Computed values

monoclinic Li<sub>3</sub>TaNb<sub>2</sub>O<sub>9</sub> (space group Cm) was studied in GGA-PBEsol, where its mean distance from the Li site to its 12 nearest neighbours equals 2.738 Å.
cubic CsTlBr<sub>3</sub> (space group Fm-3m) was studied in GGA-PBE, where its density equals 4.606 g/cm³, its mean distance to the nearest neighbour equals 3.116 Å, its lattice constant a equals 11.85 Å and its mean distance from the Br site to its first shell of neighbours equals 2.808 Å.
Ge2Mn2O5 (space group P-3m1) was studied in rev-vdW-DF2, where its density equals 5.271 g/cm³, its mean distance to the nearest neighbour equals 2.040 Å, its lattice constant a equals 2.869 Å, its lattice constant c equals 14.81 Å and its mean distance from the Mn site to its 6 nearest neighbours equals 1.920 Å.
Within DFT-LDA, rhombohedral ScInO<sub>3</sub> (space group R3c) (keeping the ScBiO<sub>3</sub> lattice) is found to have a theoretical band gap of 2.02 eV.
Within GGA-PBE, cubic Zr<sub>6</sub>Ir<sub>7</sub>Ni<sub>8</sub>Al<sub>8</sub> (space group Fm-3m) is found to have a largest spin moment on one atom of 0.000 μB.
α-cristobalite SiO2 (space group P43212) (at 10 GPa) was studied in GGA-PBEsol, where its electron effective mass equals 0.46 electron masses. Measurements on SiO2 (amorphous) find an electron mass of 0.5 m_e (film, tunnelling effective mass, thermally grown thin oxide, Fowler-Nordheim tunnelling).
cubic MnPtSb (space group F-43m) was studied in GGA-PBE, where its density of states within about 0.2 eV of the Fermi level equals 0.306 states/eV per atom, its mean Fermi velocity equals 7.041 10⁵ m/s, its spin polarisation near the Fermi level equals 65.21 %, its largest spin moment on one atom equals 3.873 μB, its Drude plasma energy (mean over directions) equals 4.655 eV and its resistivity times mean free path, ρλ (mean over directions) equals 17.57 10⁻¹⁶ Ω m². When it is measured, the ordered moment is 4.02 μB (half-Heusler, for Mn, spin moment only, XMCD sum rules).
orthorhombic Hf<sub>2</sub>NTe (space group Pmm2) was studied in MACE-MPA-0 (machine-learned potential) (remark: doubtful: it relaxed to a cell whose proportions differ from the given one's by over 8%; without LO-TO splitting), where its highest zone-center phonon equals 328 cm⁻¹.
Within MACE-MPA-0 (machine-learned potential), cubic KNaO (space group F-43m) is found to have a formation energy of -1.14 eV per atom.
RhCo (space group R-3m) was studied in DFT-LDA (remark: not the ground state; doubtful), where its magnetic moment equals 0.71 μB per atom.
Within WC, rhombohedral Bi<sub>2</sub>RuTiO<sub>6</sub> (space group R-3) (remark: doubtful: the gap is so narrow that the bands may be inverted) is found to have an electron effective mass of 0.26 electron masses.
Within MACE-MPA-0 (machine-learned potential), Sr3ZrTiO7 (space group I4mm) (remark: without LO-TO splitting) is found to have a highest zone-center phonon of 707 cm⁻¹.
hcp Ag (space group P6<sub>3</sub>/mmc) (starting from hexagonal close packing) was studied in GGA-PBEsol, where its density equals 10.70 g/cm³, its mean distance to the nearest neighbour equals 2.870 Å, its lattice constant a equals 2.873 Å, its lattice constant c equals 4.684 Å and its shortest distance from Ag to another atom equals 2.870 Å. Measurements on Ag (P63/mmc) find a = 2.93, c = 4.79 Å (diffraction). Measurements on Ag (Fm-3m) find a density of 10490 kg/m³, or 10.49 g/cm³ (>99% pure).
rhombohedral YGaO<sub>3</sub> (space group R32) was studied in GGA-PBE (remark: doubtful), where its hole mass (harmonic mean over directions) equals 2.057 m_e.
Within DFT-LDA, monoclinic AuFeO<sub>2</sub> (space group C2/m) is found to have a density of states within about 0.4 eV of the Fermi level of 0.827 states/eV per atom and a largest spin moment on one atom of 3.103 μB.
Within GGA-PBE, orthorhombic BaSrRu<sub>2</sub>O<sub>6</sub> (space group Imm2) ((001) plane strained biaxially by +1%, remaining dimensions unchanged) is found to have a magnetic moment of 0.39 μB per atom.
Within GGA-PBE, orthorhombic PdIr<sub>3</sub>GeSi (space group Pmma) is found to have a longest distance from Ge to its first shell of neighbours of 2.819 Å.
MoNiSi2 (space group P4/mmm) was studied in GGA-PBE, where its density of states within about 0.2 eV of the Fermi level equals 0.367 states/eV per atom and its mean Fermi velocity equals 5.109 10⁵ m/s.
hexagonal CuCo<sub>2</sub> (space group P-6m2) was studied in r²SCAN, where its magnetic moment equals 1.16 μB per atom.
tetragonal RbAgO (space group I4/mmm) ((100) plane strained biaxially by -1.5%, remaining dimensions unchanged) was studied in WC, where its theoretical band gap equals 1.46 eV.
Within PET-OMat-S (machine-learned potential), FeNi3CuAl3 (space group P4mm) (remark: without LO-TO splitting) is found to have a highest zone-center phonon of 356 cm⁻¹.
Within GW (G0W0 from PBE), SnTeO4 (space group Cmmm) (at 10 GPa) is found to have a theoretical band gap of 1.28 eV.
Within GW (G0W0 from PBE), 2H-WSe<sub>2</sub> ((0001) biaxial strain, ε = -4.5%) is found to have a theoretical smallest direct gap of 1.793 eV. In the lab, unstrained WSe2 (P63/mmc) shows a smallest direct gap of 1.69 eV (0 K, reflectance of the A exciton).
Sr2CuS3 (space group P-6) was studied in GGA-PBE, where its magnetic moment equals 0.16 μB per atom.
Within PET-OMat-S (machine-learned potential), tetragonal Ta<sub>3</sub>VS<sub>10</sub> (space group P4mm) (remark: without LO-TO splitting) is found to have a highest zone-center phonon of 507 cm⁻¹.
Within GGA-PBE, příbramite (CuSbSe<sub>2</sub>) ((010) plane strained biaxially by +2.4%, remaining dimensions unchanged) is found to have an energy relative to the unstrained cell of 6.541 meV/atom and a mean in-plane stress, positive in tension of 1.701 GPa.
Within GGA-PBEsol, tetragonal HfTi<sub>3</sub>O<sub>8</sub> (space group P-4m2) (keeping the HfZr<sub>3</sub>O<sub>8</sub> lattice) is found to have a mean distance to the nearest neighbour of 1.978 Å and a mean distance from the Ti site to its 4 nearest neighbours of 1.966 Å.
Within GGA-PBE, monoclinic HfTiSi<sub>2</sub> (space group P2<sub>1</sub>/m) is found to have a density of states within about 0.2 eV of the Fermi level of 0.277 states/eV per atom.
Within GGA-PBE, V2HfSi (space group Fm-3m) (remark: doubtful) is found to have a density of states within about 0.2 eV of the Fermi level of 0.972 states/eV per atom and a mean Fermi velocity of 1.864 10⁵ m/s.
tetragonal PbSn<sub>4</sub>S<sub>5</sub> (space group I4/mmm) was studied in DFT-LDA, where its volume equals 23.8 Å³ per atom.
Within r²SCAN, rhombohedral Ba<sub>3</sub>NiIrO<sub>6</sub> (space group R-3c) is found to have a theoretical gap between filled and empty bands at the mesh's k-points, which can be wider than the band gap (0 if under 0.1 eV) of 0.00 eV.
TiSiC2 (space group R3m) was studied in GGA-PBEsol, where its elastic constant C33 equals 372.2 GPa, its elastic constant C44 equals 23.70 GPa and its Poisson's ratio (Hill average) equals 0.348.